Calculated properties

When ScCuAu$_{3}$Sn (space group R3m) is calculated with GAM, the volume is 19.7 Å³/atom.
We ran GGA-PBEsol on SrHg2Ga2 (space group I4/mmm) and found that its volume is 23.5 Å³/atom.
When Bi$_{12}$SnO$_{20}$ (space group I23) is calculated with r²SCAN, the volume is 16.4 Å³/atom.
When Co2Pd5Pt (space group I4/mmm) is calculated with GGA-PBEsol, the volume is 13.8 Å³/atom.
When Rh$_{4}$Ni (space group Immm) is calculated with HSE, the volume is 13.0 Å³/atom.
We ran DFT-LDA on Fe$_{3}$Al$_{2}$Sn (space group P-3m1) and found that its volume is 12.2 Å³/atom.
We ran GGA-PBEsol on ZrAuGa (space group F-43m) and found that its volume is 20.1 Å³/atom.
When SrMgSi (space group P4$_{2}$/mmc) is calculated with r²SCAN, the volume is 30.0 Å³/atom.
We ran GGA-PBEsol on CdO (space group R3m) (+1% uniaxial strain along [0001]) and found that its volume is 16.1 Å³/atom. In experiments on unstrained CdO (Fm-3m), the volume is 12.95 Å³/atom (diffraction).
When MgSc$_{2}$Ga (space group P4/mmm) is calculated with LAK, the volume is 20.9 Å³/atom.
We ran PBE0 on ordered Al$_{0.6}$In$_{0.4}$As (space group Imm2) and found that its volume is 24.9 Å³/atom.
We ran GGA-PBEsol on Bi2ScAlO6 (space group R3) (+0.75% biaxial strain in the (0001) plane) and found that its volume is 12.4 Å³/atom.
We ran HSE06+D3(BJ) on 1T-NbSe2 (space group P-3m1) (-0.75% uniaxial strain along [1-100]) and found that its volume is 19.8 Å³/atom. When unstrained NbSe2 (P-6m2) is measured, the volume is 21.56 Å³/atom (diffraction).
We ran vdW-DF3-opt1 on wurtz-kesterite copper zinc silicon sulfide (+2% uniaxial strain along [100]) and found that its volume is 17.9 Å³/atom. Experimentally, unstrained Cu2ZnSiS4 (Pmn21) has a volume of 18.26 Å³/atom (296 K, diffraction).
When ordered Zr$_{0.75}$Ti$_{0.25}$S$_{2}$ (space group P1) is calculated with GGA-PBEsol, the volume is 19.2 Å³/atom.
We ran GGA-PBEsol on VCo (space group P21/m) and found that its volume is 11.3 Å³/atom.
We ran r²SCAN on MgPbPAs (space group I2$_{1}$2$_{1}$2$_{1}$) and found that its volume is 27.8 Å³/atom.
We ran GGA-PBEsol on Rb$_{4}$AuI$_{2}$Cl (space group P2/m) and found that its volume is 42.9 Å³/atom.
When SnB$_{2}$O$_{3}$H$_{2}$ (space group P31m) is calculated with SCAN+rVV10, the volume is 9.6 Å³/atom.
We ran GGA-PBEsol on Sc$_{2}$TaNbGe$_{2}$ (space group P-4m2) and found that its volume is 18.5 Å³/atom.
When InGa$_{3}$AsBi$_{3}$ (space group Amm2) is calculated with MACE-MPA-0 (machine-learned potential), the volume is 31.9 Å³/atom.
When CaScZn$_{4}$ (space group Pmmm) is calculated with r²SCAN, the volume is 18.8 Å³/atom.
When VPt (space group P4/mmm) (-2% uniaxial strain along [001]) is calculated with r²SCAN, the volume is 13.9 Å³/atom. Experiment gives unstrained VPt (P4/mmm) a volume of 14.08 Å³/atom (diffraction).
When CaIn$_{2}$Si$_{2}$ (space group C2/m) is calculated with PET-MAD-S 1.6 (machine-learned potential), the volume is 24.6 Å³/atom.
We ran GGA-PBEsol on thallium arsenic selenide (Tl$_{3}$AsSe$_{3}$) (space group R3m) (at 0.5 GPa) and found that its volume is 27.3 Å³/atom. Experiment gives Tl3AsSe3 (R3m) at ambient pressure a volume of 28.50 Å³/atom (diffraction).
We ran PET-OMat-S (machine-learned potential) on In3Ga2Sb5 (space group R3m) and found that its volume is 34.0 Å³/atom.
When ZrTaHf$_{2}$ (space group Fm-3m) is calculated with TM, the volume is 20.7 Å³/atom.
When Mg2AuN (space group R-3m) is calculated with WC, the volume is 14.6 Å³/atom.
We ran MS-B86bl on FeB$_{2}$O$_{4}$ (space group C2/c) (remark: not the ground state) and found that its volume is 8.1 Å³/atom.
We ran PET-OMat-S (machine-learned potential) on ZrVRu$_{2}$ (space group P4/mmm) and found that its volume is 15.6 Å³/atom.
When Nb3Pt4 (space group I4/mmm) is calculated with GGA-PBEsol, the volume is 16.3 Å³/atom.
We ran PET-OMat-S (machine-learned potential) on NbCoSi (space group F-43m) (+4.5% uniaxial strain along [111]) and found that its volume is 15.3 Å³/atom.